Calculated properties

formula & symmetry & case & method & remark & result & observed \\
\hline
GeSe2 & P63/mmc & - & DFT (r2SCAN) & - & N(E) within ~0.2 eV of E_F 0.446 states/eV per atom & - \\
hexagonal TaSi2 & - & - & DFT (PBEsol) & - & N(E) within ~0.2 eV of E_F 0.366 states/eV per atom; VRH shear modulus G 152.2 GPa; polycrystalline Young's modulus (Hill) 363.2 GPa; elastic constant C11 384.1 GPa; elastic constant C12 82.16 GPa; elastic constant C13 91.76 GPa & shear modulus 151 GPa (295 K, resonant ultrasound spectroscopy), Young's modulus 359 GPa (295 K, resonant ultrasound spectroscopy), C11 375.3 GPa (resonant ultrasound spectroscopy), C12 78.4 GPa (resonant ultrasound spectroscopy), C13 90.1 GPa (resonant ultrasound spectroscopy) \\
Nb3Cl8 & - & two-dimensional (2D) nanosheet, in the Nb3Br8 lattice & DFT-LDA & doubtful: the average over energy may be far from the value at the Fermi level itself, and can even change the other way & N(E) within ~0.2 eV of E_F 0.462 states/eV per atom & - \\
TiSnS4 & Cmmm, No. 65 & - & DFT (r2SCAN) & - & N(E) within ~0.2 eV of E_F 0.077 states/eV per atom & - \\
MoAg & Cmmm & -1.5% uniaxial strain along [100] & revTPSS & - & N(E) within ~0.2 eV of E_F 0.661 states/eV per atom; ⟨v_F⟩ 5.669 10⁵ m/s & - \\
SnMoSe4 & - & two-dimensional (2D) nanosheet, in-plane uniaxial ε = +0.8%, ⊥ shortest lattice translation & RPBE & - & N(E) within ~0.2 eV of E_F 0.331 states/eV per atom & - \\
ordered Hf0.5Zr0.5 & Cmmm, No. 65 & 1.5 GPa & RPBE & - & N(E) within ~0.2 eV of E_F 1.649 states/eV per atom; ⟨v_F⟩ 3.492 10⁵ m/s & - \\
Pd2NiSi6 & P-3m1, No. 164 & - & DFT (PBE) & - & N(E) within ~0.2 eV of E_F 0.337 states/eV per atom & - \\
ordered Ti0.5Hf0.5 & Pmm2, No. 25 & in the TiNb lattice & BLYP & - & N(E) within ~0.2 eV of E_F 1.247 states/eV per atom & - \\
TiVWGe6 & P2 & - & DFT-LDA & - & N(E) within ~0.2 eV of E_F 0.472 states/eV per atom & - \\
TiTaC & R3m, No. 160 & - & MS2 & - & N(E) within ~0.2 eV of E_F 0.650 states/eV per atom; ⟨v_F⟩ 3.714 10⁵ m/s & - \\
V2CrN3 & Immm, No. 71 & - & DFT-LDA & - & N(E) within ~0.2 eV of E_F 0.793 states/eV per atom; spin polarization near the Fermi level -10.43 %; largest on-site spin moment 1.820 μB & - \\